A (100)-oriented surface of orthorhombic Pd2InAs (No. 31) (7.1-Å-thick slab) was studied in WC, where its workfunction equals 4.61 eV.
A (010)-oriented surface of monoclinic PdSeS (No. 14) (11.4-Å-thick slab) was studied in SCAN, where its workfunction equals 4.80 eV.
Within DFT-PBEsol, a (100)-oriented surface of monoclinic NbMoAs4 (No. 12) (12.6-Å-thick slab) is found to have a workfunction of 4.76 eV.
A (110)-oriented surface of L1₀-ordered AuAg (6.2-Å-thick slab) was studied in DFT-PBE, where its workfunction equals 4.64 eV.
In experiments on VTe2 (P-3m1), the work function is 4.7 eV (film, 1 layer, (001) face, 300 K, synchrotron photoemission). Within r2SCAN+rVV10, a two-dimensional (2D) nanosheet of 1T-VTe2 (No. 164) (1-layer) (remark: doubtful) is found to have a workfunction of 4.70 eV.
A (110)-oriented surface of tetragonal NbNi2In (No. 123) (4.4-Å-thick slab) was studied in DFT-PBEsol, where its workfunction equals 4.34 eV.
Measurements on PdSe2 (puckered pentagonal layered, Pbca) find a work function of 4.88 eV (film, 20 layers, Kelvin probe force microscopy). A (001)-oriented surface of cubic PdSe2 (No. 205) (12.2-Å-thick slab) was studied in RPBE, where its workfunction equals 4.66 eV.
Within DFT-PBEsol, a (111) film of Mo (about 8 Å thick, with W for the outermost Mo) is found to have a workfunction of 4.28 eV.
Experiment gives NbN (phase not stated) a work function of 3.92 eV. A (11-20)-oriented surface of WC-type NbN (No. 187) (5.9-Å-thick slab) was studied in DFT-PBE, where its workfunction equals 3.59 eV.
A (100)-oriented surface of orthorhombic PtPdGeSi (No. 31) (5.4-Å-thick slab) was studied in DFT-PBEsol, where its workfunction equals 4.72 eV.
Within DFT-r2SCAN, a (10-10) film of CdO (about 12 Å thick, with Cu for the outermost Cd) (remark: doubtful) is found to have a workfunction of 5.54 eV.
Within DFT-PBE, the (110) surface of ZrPtSn (F-43m) (11.3 Å film) is found to have a workfunction of 4.12 eV.
When PtSn4 (orthorhombic PtSn4, Ccce) is measured, the work function is 4.7 eV (film, (010) face, photoemission secondary electron cut-off). Within DFT-PBE, the (001) surface of PtSn4 (Ccce) (12.8 Å film) is found to have a workfunction of 4.23 eV.
Within DFT-r2SCAN, the (010) surface of AgInSn (Amm2) (5.2 Å film) is found to have a workfunction of 4.10 eV.
The (100) surface of InBi (P4/nmm) (7.3 Å film) was studied in DFT (LDA), where its workfunction equals 4.05 eV.
A (11-20)-oriented surface of hexagonal MnZnO2 (No. 187) (3.6-Å-thick slab) was studied in WC (remark: not the ground state), where its workfunction equals 3.19 eV.